DFT results

At the DFT-HSE06 level, monoclinic hafnium molybdate (space group C2/c) (-1.5% strain applied along the [100] axis) shows a longest Mo bond length in the first coordination shell of 2.012 Å and a mean transverse strain ε_trans of 0.831 %.
According to PET-OMAD-S (machine-learned potential), MgCuZnCdSe4 (space group I-4) (at 4 GPa) has a wavenumber of the lowest-lying optical phonon at the Brillouin zone centre (negative if imaginary) of 54.16 cm-1.
At the DFT-r2SCAN level, luzonite-type InGa3N4 shows a crystal density of 6.353 g cm⁻³, a mean nearest-neighbour distance of 1.989 Å, a cell length a of 4.631 Å, a mean Ga–neighbor distance (4 nearest neighbors) of 1.970 Å and a mean In–neighbor distance (4 nearest neighbors) of 2.121 Å.
In experiments on SrO2 (I4/mmm), the volume is 13.76 Å³/atom (diffraction). According to SevenNet-l3i5 (machine-learned potential), strontium peroxide (space group Cmcm) (remark: doubtful: it relaxed to a cell whose proportions differ from the given one's by over 8%) has a V/N of 18 Å3/atom.